First-principles data

| Formula | Space group | Case | observed | Functional | Remark | Volume [A^3/atom] |
|---|---|---|---|---|---|---|
| trigonal BeTe | P-3m1 | - | - | LDA | - | 22 |
| cubic diamond (C) | - | +3% biaxial strain parallel to (110) | unstrained C (Fd-3m): volume 5.67 Å³/atom (diffraction) | GFN1-xTB (tight binding) | - | 6 |
| MgTi2C | R-3m | - | - | PET-OMAD-S (machine-learned potential) | - | 15 |
| rhombohedral Lu2In2GaN5 | R-3m | - | - | PBE0 | - | 12 |
| orthorhombic LaI3 | Cmcm | - | - | r²SCAN+D3(BJ) | - | 39 |
| Ba2Au2Sn | Immm | -3% biaxial strain in the (100) plane | - | r²SCAN+SOC | - | 29 |
| orthorhombic In3GaSbAs3 | Amm2 | +3.6% biaxial strain parallel to (100) | - | SevenNet-0 (machine-learned potential) | - | 31 |
| B1 MgSe | - | - | - | LDA | - | 20 |
| tetragonal TaRhNi2 | P4/mmm | - | - | r²SCAN | - | 13 |
| tetradymite-type Sb2SeTe2 | R-3m | - | volume 30.32 Å³/atom (302 K, diffraction) | HSE06+D3(BJ) | - | 29 |
| Sc2PdZn | P4/mmm | - | - | GGA-PBEsol | - | 18 |
| Cd3SnTe4 | I-42m | - | - | r²SCAN | - | 38 |
| tetragonal LaTi2In3 | P4/mmm | - | - | PET-OMat-S (machine-learned potential) | - | 23 |
| monoclinic Hf2TiS4Se2 | Cm | - | - | r²SCAN+rVV10 | - | 22 |
| SrSn4Se5 | Immm | - | - | HISS+SOC | - | 28 |
| rhombohedral BeHgZn2S4 | R3m | - | - | MACE-MPA-0 (machine-learned potential) | - | 20 |
| GaSeS | Pmna | - | - | PET-OMat-S (machine-learned potential) | - | 25 |
| Ta2Pt | P4/nmm | - | - | r²SCAN+SOC | - | 17 |
| ZrAl2 | P6/mmm | - | - | HSE12s | - | 18 |
| rhombohedral KScS2 | R-3m | - | volume 22.76 Å³/atom (292 K, diffraction) | r²SCAN | - | 23 |
| trigonal CV2 | P-3m1 | - | CV2 (Pbcn): volume 10.99 Å³/atom (diffraction) | AM05 | - | 11 |
| tetragonal SrHg3Ga | I4mm | uniaxial [100] strain of -0.75% | - | r²SCAN | - | 25 |
| trigonal Mg3Mn3Se4Te2 | P3m1 | +3% biaxial strain parallel to (0001) | - | HSE | not the ground state | 30 |
| rhombohedral Cu5Sn | R32 | - | - | MACE-MPA-0 (machine-learned potential) | - | 14 |
| monoclinic Ti4MoWAl6 | C2/m | uniaxial [010] strain of -0.8% | - | r²SCAN | - | 16 |
| tetragonal AgGaSnS4 | I-4 | - | - | r²SCAN+SOC | - | 24 |
| monoclinic InAl2Se3 | C2/m | - | - | r²SCAN+D3(BJ) | - | 27 |
| tetragonal VMo2B2 | P4/mbm | - | - | r²SCAN-L | - | 11 |
| tetragonal Fr2NbOF5 | I4mm | uniaxial [100] strain of -3% | - | r²SCAN | - | 23 |
| InSbTeO6 | P312 | - | - | r²SCAN | - | 16 |
| rhombohedral Te2Se | R3m | +1.2% biaxial strain parallel to (0001) | - | PET-OMAD-S+D3(BJ) (machine-learned potential) | - | 27 |
| hexagonal YPdP | P63/mmc | +1% biaxial strain parallel to (0001) | - | r²SCAN+rVV10 | - | 19 |